Computed values

Compound, Symmetry, Case, Functional, Result, measured
ScCuSb, F-43m, compare: mixture, DFT-LDA, LDA equilibrium volume 18.67 Å^3/atom; energy of formation ΔE_f (DFT-LDA) -0.571 eV/atom, -
half-Heusler TiRhSb, F-43m, -, r2SCAN meta-GGA, net magnetization 0.00 μB/atom, -
AgCuRbS₄V, No. 40, -, r2SCAN meta-GGA, shear elastic modulus 9 GPa; Young's modulus 23 GPa, -
Gd2V2O2Se3, P63/mmc, -, r2SCAN meta-GGA, formation energy from the elements -2.32 eV/atom, -
BaHfK₂O₉W₂, No. 156, neutral missing oxygen atom (V_{O}), r2SCAN meta-GGA, M_tot(with vacancy) − M_tot(pristine) 1.09 Bohr magnetons, -
alpha-cristobalite germania, -, -, r2SCAN meta-GGA, volume 14.7 Å^3/atom, GeO2 (P42/mnm): volume = 9.26 Å³/atom (diffraction)
BaI₃In, No. 62, -, "an estimate of Ce³⁺'s light (PBEsol ΔSCF and a learned potential's force constants, scaled to measurement)", predicted energy of the 5d–4f luminescence of Ce³⁺ 3.16 eV, -
Ba₃F₄₈HgP₈, No. 38, -, r2SCAN meta-GGA, calculated band-gap energy 4.39 eV, -